At the hybrid DFT (HSE06) level, a neutral aluminum-on-antimony antisite defect (next to 4 Al) in Ga2Al4P3Sb3 [Pm, No. 6] (periodic cell with 48 atoms) shows a calculated largest spacing between adjacent energy levels near the Fermi level of 0.258 eV and a calculated HOMO-LUMO gap of 0.000 eV.
At the DFT (r2SCAN) level, the (001) face of NiFe [I41/amd, No. 141] (t_film = 12.4 Å) shows a highest spin magnetic moment among all atomic sites of 3.296 Bohr magnetons.
At the DFT (r2SCAN) level, Sc substituting for Ti in TiTaCo3Cu [R3m] (1 in 4) shows a ΔE_sub of 0.12 eV.
At the MS-B86bl level, a zinc atom occupying a germanium lattice site in SrMg6Ge2 [P4/mmm, No. 123] (substituted fraction x = 1/8) (remark: doubtful: it includes the strain energy of another functional's geometry) shows a ΔE_sub of 0.53 eV.
According to DFT (PBEsol), the (001) surface of FeAuZn [P4/nmm] (9.5 Å film) has a net magnetization of 0.73 μB/atom.
At the vdW-DF2 level, neutral fluorine in an interstitial position in SnGe9Si2 [P-4m2, No. 115] (periodic cell with 48 atoms) shows a calculated HOMO-LUMO gap of 0.000 eV.
According to hybrid DFT (HSE06), tetradymite-type Sb2SeTe2 has a calculated largest spacing between adjacent energy levels near the Fermi level of 0.467 eV and a calculated HOMO-LUMO gap of 0.467 eV. Measurements on it find a band gap of 0.34 eV (296 K, optical transmission).
At the DFT (r2SCAN) level, the (010) face of Sc7Ge2Te2 [Imm2, No. 44] (t_film = 13.7 Å) shows an E_vac − EF of 3.76 eV.
At the DFT (r2SCAN) level, a (11-20) thin film of Ba6Pd2Zn (≈8-Å-thick layer, indices in the ordered crystal's lattice basis) shows a density of states within about 0.2 eV of the Fermi energy of 0.897 states/eV per atom.
According to PBEsol+D3, Cd6Hg12Zn3Te19I2 [P1] (far pair) (remark: doubtful: it includes the strain energy of another functional's geometry) has a pair interaction energy (negative = attractive) of 0.153 eV.
According to DFT (PBEsol), VMo2CrN4 [P-6m2, No. 187] has a density of states within about 0.4 eV of the Fermi energy of 0.475 states/eV per atom.
According to HISS, the (100) face of NaAg2Cl3 [I4/mmm, No. 139] (t_film = 3.9 Å) has a calculated energy band gap of 4.36 eV.
According to r2SCAN+rVV10, W3MoS7Se [Pm, No. 6] has a lattice parameter a of 5.518 Å, a cell parameter along the b axis of 3.187 Å and a c of 12.58 Å.
At the DFT (r2SCAN) level, the (11-20) surface of Sc4Ru2ZnGa [R-3m] (6.9 Å film) shows a surface formation energy of 1.57 J m-2.
According to hybrid DFT (HSE06), Cs2Fe2IBr5 [Cm, No. 8] has a highest spin magnetic moment among all atomic sites of 3.529 Bohr magnetons.
According to r2SCAN+D3(BJ), the (001) face of ordered Sr0.8Ca0.2O [I4/m, No. 87] (t_film = 10.1 Å) has a surface formation energy of 0.80 J m-2.